We ran GGA-PBE on InCuSe₂ in C2/m and found that its mean atomic volume is 21 Å³ per atom. Experimentally, InCuSe2 (I-42d) has a volume of 24.30 Å³/atom (293 K, diffraction).
We ran GGA-PBE on InSc₃Y₃N₇ in R3m (uniaxial strain ε = +1.5% along [0001]) and found that its mean atomic volume is 13 Å³ per atom.
When SrPbAsI in Pmm2 (at 1.5 GPa) is calculated with GGA-PBEsol, the mean atomic volume is 42 Å³ per atom.
When TiHfS₄ in P3̄m1 (biaxial ε_∥ = +1%, (0001) plane) is calculated with optB88-vdW, the mean atomic volume is 21 Å³ per atom.
When Ni₇Hf₄Ge₆ in Im3̄m is calculated with GGA-PBE, the mean atomic volume is 14 Å³ per atom.
When NiAgIr₆ in P6̄m2 is calculated with MACE-MPA-0 (machine-learned potential), the mean atomic volume is 14 Å³ per atom.
We ran GGA-PBE on Al₂NP in P3m1 and found that its mean atomic volume is 15 Å³ per atom.
When heazlewoodite (Ni₃S₂) (biaxial ε_∥ = +3.6%, (112̄0) plane) is calculated with PET-MAD-S 1.6 (machine-learned potential), the mean atomic volume is 14 Å³ per atom. In the lab, unstrained Ni3S2 (R32) shows a volume of 13.50 Å³/atom (diffraction).
We ran SevenNet-0 (machine-learned potential) on Co₆MoW in P6̄m2 and found that its mean atomic volume is 12 Å³ per atom.
When Ge₆SeTe₅ in Cm (biaxial ε_∥ = +1%, (001) plane) is calculated with r²SCAN, the mean atomic volume is 28 Å³ per atom.
When rhombohedral GeSe in R3m is calculated with LDA, the mean atomic volume is 21 Å³ per atom. As measured, GeSe (Pnma) has a volume of 22.57 Å³/atom (diffraction).
We ran LDA on SbVC₂ in P6₃mc and found that its mean atomic volume is 13 Å³ per atom.
We ran GGA-PBEsol on Sn₈AuPd in C222 (biaxial ε_∥ = -2.25%, (001) plane) and found that its mean atomic volume is 23 Å³ per atom.
We ran GGA-PBE on CoRu in R3̄m and found that its mean atomic volume is 13 Å³ per atom.
We ran GFN1-xTB (tight binding) on Ni₂Co₂GeSi₃ in Pm and found that its mean atomic volume is 13 Å³ per atom.
When MnFePd6 in P4/mmm is calculated with r²SCAN, the mean atomic volume is 15 Å³ per atom.